- CdIn4Sb4S (space group R3m, No. 160): r2SCAN+rVV10 bulk modulus K 47 GPa
- Hf2S3 (space group C2/m, No. 12): r2SCAN bulk modulus K 91 GPa
- Ba3BiN (space group P63/mmc): r2SCAN bulk modulus K 27 GPa
- uzonite (As4S5): r2SCAN+rVV10 bulk modulus K 14 GPa
- Ba4Mg (space group I4/mmm, No. 139): r2SCAN+rVV10 bulk modulus K 10 GPa
- ordered PbTe0.5Se0.5 (space group R-3m, No. 166): r2SCAN bulk modulus K 46 GPa
- Sr4Ga2O7 (space group P2_1/c, No. 14): r2SCAN bulk modulus K 75 GPa
- PaSc (space group P4/mmm, No. 123): r2SCAN+rVV10 bulk modulus K 68 GPa
- orthorhombic LaFeO3 (space group Pnma): r2SCAN bulk modulus K 175 GPa [experimental value: bulk modulus = 172 GPa (high-pressure diffraction)]
- Tl2PbZrSe4 (space group C2/c): r2SCAN bulk modulus K 40 GPa
- K4GeSe4 (space group Pnma, No. 62): r2SCAN+rVV10 bulk modulus K 18 GPa
- Sr2GdCu2TaO8 (space group I4/mcm, No. 140): r2SCAN+U bulk modulus K 144 GPa